Al<sub>9</sub>Co<sub>2</sub>Sr (P6/mmm) was studied in DFT-PBE, where its average volume per atom equals 17.6 Å^3/atom. Within PBE+D3, GaIn<sub>3</sub>P<sub>4</sub> (P-43m) is found to have a formation enthalpy of -0.29 eV per atom. Ge<sub>2</sub>Si<sub>3</sub>C<sub>5</sub> (P3m1) ((0001) plane strained biaxially by -1.5%) was studied in DFT-PBE, where its calculated minimum vertical band gap equals 3.220 eV. A two-dimensional structure of Zr<sub>2</sub>HfS<sub>6</sub> (uniaxial ΔL/L<sub>0</sub> = +1.5% along the in-plane direction orthogonal to a shortest lattice vector) was studied in DFT-PBEsol, where its IP equals 6.34 eV. titanium(IV) oxide (P3<sub>1</sub>21) was studied in DFT-PBE, where its calculated minimum vertical band gap equals 3.400 eV. In the lab, TiO2 (anatase, I41/amd) shows a smallest direct gap of 3.98 eV (experiment quoted from earlier work). Within PET-OMAD-S (machine-learned potential), InAlN2 (P3m1) is found to have an average volume per atom of 12.9 Å^3/atom. Sn<sub>5</sub>Si<sub>9</sub> (R3m) was studied in MACE-MPA-0 (machine-learned potential), where its c<sub>44</sub> equals 24.67 GPa, its Voigt-Reuss-Hill Poisson ratio ν<sub>VRH</sub> equals 0.330, its hardness (Vickers, empirical estimate) equals 4.182 GPa, its longitudinal wave speed c<sub>L</sub> in a polycrystal equals 5.255 km s⁻¹, its transverse acoustic velocity v<sub>T</sub> in polycrystalline form equals 2.649 km s⁻¹ and its Debye temperature (elastic) equals 300.7 K. RbLaAsCl (R3m) (+1% biaxial strain in the (0001) plane) was studied in DFT-PBE, where its average volume per atom equals 35.1 Å^3/atom. hexagonal niobium diboride was studied in DFT-PBEsol, where its lowest optical-branch frequency at the BZ center (negative for an imaginary mode) equals 436.1 cm^-1. Within SevenNet-0 (machine-learned potential), Ru<sub>2</sub>SrBaO<sub>6</sub> (P4/mmm) is found to have a lowest optical-branch frequency at the BZ center (negative for an imaginary mode) of 61.45 cm^-1. Within DFT-PBEsol, RuCu3 (P4/mmm) is found to have a calculated band-gap energy of 0.00 eV. Within PBE+D3(BJ), BiAuBr<sub>4</sub> (Cmmm) is found to have a formation enthalpy of -0.60 eV per atom.